{"compound": "ruthenium diselenide", "space_group": "Pa-3", "system": "at the r²SCAN equilibrium geometry", "observed": "optical gap = 1.0 eV (300 K, direct)", "method": "CAM-B3LYP", "calculated band gap [eV]": 4.04}
{"compound": "RhGe", "space_group": "Pnma", "observed": "a = 5.704, b = 3.215, c = 6.504 Å (orthorhombic MnP-type, Pnma setting, single crystal X-ray diffraction, on the paper's own axes)", "method": "SCAN", "lattice constant a [Å]": 5.635, "lattice constant b [Å]": 3.281, "lattice constant c [Å]": 6.408}
{"compound": "wolframite-type magnesium tungstate", "method": "PBE+D3", "isotropic shear modulus [GPa]": 63.4, "isotropic Young's modulus [GPa]": 166, "isotropic Poisson's ratio": 0.305, "elastic constant C11 [GPa]": 219, "elastic constant C12 [GPa]": 97.1, "elastic constant C13 [GPa]": 97.8}
{"compound": "calcium metavanadate", "space_group": "C2/m", "system": "at the r²SCAN equilibrium geometry", "method": "r2SCAN with independent particles and HSE06's gap, at long wavelengths", "refractive index": 1.99, "birefringence": 0.123}
{"compound": "ε-Cu3Sn", "space_group": "Cmcm", "observed": "volume = 14.29 Å³/atom (293 K, diffraction)", "method": "RPBE", "volume [Å³ per atom]": 15.1}
{"compound": "α-beryllium hydride", "space_group": "Ibam", "method": "optB86b-vdW, Reuss's bound, as under hydrostatic pressure", "bulk modulus [GPa]": 26}
{"compound": "Zr5Ge3", "space_group": "P63/mcm", "method": "PBEsol", "net moment [μB per atom]": 0.00}
{"compound": "α-beryllium sulfate", "method": "r2SCANh", "calculated band gap [eV]": 8.92}